Calculated properties

BEEF-vdW predicts that ordered Mg$_{0.375}$Hg$_{0.125}$Zn$_{0.5}$Se (P3m1, #156) has a mean atomic volume of 26 A^3/atom.
As measured, Mn2Ga5 (P4/mbm) at ambient pressure has a volume of 15.19 Å³/atom (293 K, diffraction). PBEsol predicts that Mn$_{2}$Ga$_{5}$ (P4/mbm, #127) (at 3 GPa) has a mean atomic volume of 14 A^3/atom.
Experimentally, unstrained Ru (P63/mmc) has a volume of 13.57 Å³/atom (diffraction). LDA gives face-centered cubic elemental ruthenium (-1% biaxial strain in the (111) plane) a mean atomic volume of 13 A^3/atom.
MACE-MPA-0 (machine-learned potential) gives GeSb2Se2Te2 (R-3m) (at 1 GPa) a mean atomic volume of 27 A^3/atom.
PBEsol gives LaY$_{2}$RhPd$_{2}$Al$_{3}$ (Amm2, #38) (-1.5% uniaxial strain along [001]) a mean atomic volume of 20 A^3/atom.
HISS predicts that Al3Mo2Cu (P4/mmm) has a mean atomic volume of 15 A^3/atom.
Experiment gives unstrained Sr3V2O8 (R-3m) a volume of 14.10 Å³/atom (diffraction). PBEsol predicts that Sr3V2O8 (R-3m) (-1% biaxial strain in the (10-10) plane) has a mean atomic volume of 14 A^3/atom.
HSE06 gives AgCuCdSiTe$_{4}$ (I$\bar{4}$, #82) (+1.6% biaxial strain in the (001) plane) a mean atomic volume of 30 A^3/atom.